{"formula": "PbSi2Ge3(0 1 0) surface", "sg": "Imm2", "case": "film 18.3 angstroms in thickness", "xc": "r²SCAN", "density of states N(E) averaged over approximately E_F ± 0.2 eV [states/eV per atom]": 0.151}
{"formula": "AgNaBr2", "sg": "R-3m", "case": "I-on-Br substitution (IBr), 1 out of 14", "xc": "HSE06", "calculated maximum gap around the Fermi energy [eV]": 3.514, "calculated E_gap (HOMO-LUMO) [eV]": 3.514}
{"formula": "Ba2ZrSnO6", "sg": "P4/mmm", "xc": "r²SCAN", "remark": "doubtful: it includes the strain energy of another functional's geometry", "ΔE_f [eV per atom]": -3.09}
{"formula": "AlB2-type YSi2", "xc": "r2SCAN+rVV10", "density of states N(E) averaged over approximately E_F ± 0.4 eV [states/eV per atom]": 0.507}
{"formula": "Si4Sn3Ge", "sg": "P-43m", "xc": "PET-OMAD-S (machine-learned potential)", "Hill shear modulus [GPa]": 32.07, "Hill Young's modulus E_H [GPa]": 81.97, "maximum zone-centre vibrational frequency of the computational cell [cm-1]": 357.4, "formation energy referenced to the F-43m phases of SiSn and SiGe [meV/atom]": 18.95, "VRH Poisson's ratio": 0.278, "empirical-model Hv [GPa]": 4.843}
{"formula": "β-Nb2N", "case": "neutral N vacancy (VN) (site 2 of 2), supercell of 27 atoms", "xc": "r²SCAN", "density of states N(E) averaged over approximately E_F ± 0.4 eV [states/eV per atom]": 0.463}
{"formula": "Ge3Si", "sg": "R3m", "xc": "PET-MAD-S 1.6 (machine-learned potential)", "V/N [Å³ per atom]": 22.1}
{"formula": "CoPdGe2(1 0 0) surface", "sg": "P21", "case": "film 4.8 angstroms in thickness", "xc": "PBEsol", "work function [eV]": 4.67}
{"formula": "CoNi2Si6", "sg": "P-3m1", "xc": "PBE", "density of states N(E) averaged over approximately E_F ± 0.2 eV [states/eV per atom]": 0.200}
{"formula": "HfVN2(11-20) surface", "sg": "P-6m2", "case": "film 5.3 angstroms in thickness", "xc": "PBEsol", "mean nearest-neighbor separation [Å]": 1.994, "z_max − z_min of the slab's atomic positions [Å]": 3.864, "shortest interatomic contact [Å]": 1.923}
{"formula": "Al2Ge2O7", "sg": "C2/c", "xc": "SevenNet-0 (machine-learned potential)", "V/N [Å³ per atom]": 11.9, "experimental value": "volume = 11.39 Å³/atom (diffraction)"}
{"formula": "Ge3STe2", "sg": "Cm", "case": "neutral Te vacancy (VTe) (site 2 of 2), 24-atom cell, μ_i = μ_i(pure element)", "xc": "PET-OMat-S (machine-learned potential)", "E_f [eV]": 2.13}
{"formula": "WMoSe4", "sg": "Pm", "case": "sheet, 1 layer", "xc": "PBE+D3(BJ)", "ionization potential (IP) [eV]": 5.17}
{"formula": "Ti5SnN6", "sg": "C2/m", "case": "neutral Ti vacancy (site 3 of 3), 24-atom cell, from the pure elements", "xc": "r²SCAN", "E_f [eV]": 2.27}
{"formula": "InGaAl2P3As", "sg": "Ima2", "xc": "HSE06", "remark": "doubtful: it includes the strain energy of another functional's geometry", "formation energy referenced to the Amm2 phases of Ga2Al2P3As and In2Al2P3As [meV/atom]": 7.343}
{"formula": "SnSi3(11-20) surface", "sg": "P3m1", "case": "H-passivated thin film, t = 8.0 Å", "xc": "LAK", "ionization potential (IP) [eV]": 4.98}
{"formula": "InGaO3(0001) surface", "sg": "R-3", "case": "film 4.7 angstroms in thickness", "xc": "PBE+D3(BJ)", "ionization potential (IP) [eV]": 5.34}
{"formula": "TaWSi4", "sg": "Cmmm", "case": "neutral Si vacancy (next to 5 Si, 3 Ta and 2 W), 36-atom cell", "xc": "r²SCAN", "density of states N(E) averaged over approximately E_F ± 0.4 eV [states/eV per atom]": 0.318}
{"formula": "TaW(0 1 0) surface", "sg": "Cmmm", "case": "film 18.5 angstroms in thickness", "xc": "PBE", "density of states N(E) averaged over approximately E_F ± 0.2 eV [states/eV per atom]": 0.836}
{"formula": "WMo2Re2S10", "sg": "Cm", "case": "2D form, 2 monolayers", "xc": "PBE+D3(BJ)", "remark": "doubtful", "electron affinity [eV]": 4.51}
{"formula": "Cs2SeBr6", "sg": "Fm-3m", "xc": "SCAN", "remark": "doubtful: it includes the strain energy of another functional's geometry", "ΔE_f [eV per atom]": -1.23}
{"formula": "MoFePt2(1 1 0) surface", "sg": "P4/mmm", "case": "film 3.8 angstroms in thickness", "xc": "PBEsol", "mean nearest-neighbor separation [Å]": 2.528, "z_max − z_min of the slab's atomic positions [Å]": 1.858, "shortest interatomic contact [Å]": 2.498}
{"formula": "KInTe2(1 0 1) surface", "sg": "I4/mcm", "case": "film 8.5 angstroms in thickness", "xc": "PET-MAD-S 1.6 (machine-learned potential)", "γ_surf [J m-2]": 0.37}
{"formula": "HfSn2S5Se", "sg": "P3m1", "case": "Sb-on-Se substitution (SbSe), 1 out of 4", "xc": "PBE", "remark": "doubtful", "total spin magnetic moment of the cell [μB]": 0.151, "maximum site-projected spin moment [μB]": 0.024}